monoclinic Nb$_{3}$O$_{7}$ (P2$_{1}$/m, no. 11); r2SCAN+rVV10; E$_{f}$: -2.82 eV/atom
cubic Zn$_{3}$Cu$_{2}$Ni$_{2}$Ge (Pn$\bar{3}$m, no. 224); HSE06; E$_{f}$: -0.16 eV/atom
monoclinic Zr$_{3}$ScC$_{3}$ (C2/m, no. 12); r2SCAN+rVV10; E$_{f}$: -0.88 eV/atom
monoclinic HfY$_{2}$CaTe$_{6}$ (C2/m, no. 12); r2SCAN+rVV10; E$_{f}$: -1.48 eV/atom
rhombohedral Ti$_{4}$HgSe$_{8}$I (R3m, no. 160); r2SCAN+rVV10; E$_{f}$: -1.04 eV/atom
tetragonal La$_{4}$BaAs$_{4}$S (I4/mmm, no. 139); r2SCAN+rVV10; E$_{f}$: -1.92 eV/atom
trigonal V$_{5}$Ba$_{5}$O$_{14}$ (P$\bar{3}$m1, no. 164); r2SCAN+U; E$_{f}$: -2.90 eV/atom
orthorhombic CdOHF (Pnma, no. 62); HSE06+D3; E$_{f}$: -1.57 eV/atom
tetragonal AlZn$_{2}$Nb (P4/mmm, no. 123); r2SCAN; E$_{f}$: -0.33 eV/atom
ScHf7N10 (P1); r2SCAN; E$_{f}$: -1.87 eV/atom
marcasite-type OsAs$_{2}$; r2SCAN; E$_{f}$: -0.29 eV/atom
trigonal Hg$_{2}$TaTi$_{2}$N$_{2}$ (P$\bar{3}$m1, no. 164); r2SCAN; E$_{f}$: -1.05 eV/atom
Cs2NaGdHF5 (I4mm); r2SCAN; E$_{f}$: -3.02 eV/atom
monoclinic TaSbO$_{5}$ (Cc, no. 9); r2SCAN; E$_{f}$: -2.27 eV/atom
rhombohedral In$_{17}$N$_{12}$ (R3m, no. 160); r2SCAN+rVV10; E$_{f}$: -0.10 eV/atom
Sr2PtO3 (Ama2); r2SCAN+rVV10; E$_{f}$: -2.16 eV/atom
triclinic V$_{8}$O$_{15}$ (P$\bar{1}$, no. 2); r2SCAN; E$_{f}$: -2.66 eV/atom; vs observed: formation enthalpy -5490 kJ/mol (powder, 298.15 K, combustion calorimetry)
CsZr9Se12 (P-62m), no spin; r2SCAN; E$_{f}$: -1.53 eV/atom
trigonal CuBaLiF$_{6}$ (P312, no. 149); r2SCAN+U; E$_{f}$: -2.86 eV/atom
monoclinic Ti$_{20}$Li$_{9}$N$_{30}$ (C2, no. 5); r2SCAN; E$_{f}$: -1.54 eV/atom
kotoite-type Cd$_{3}$B$_{2}$O$_{6}$; r2SCAN; E$_{f}$: -1.92 eV/atom
rhombohedral Lu$_{2}$YO$_{4}$HSe (R$\bar{3}$m, no. 166); optB86b-vdW; E$_{f}$: -3.00 eV/atom
LaTaO4 (C2/c); r2SCAN; E$_{f}$: -3.52 eV/atom
rhombohedral TaMgNdPbO$_{6}$ (R3, no. 146); r2SCAN; E$_{f}$: -2.90 eV/atom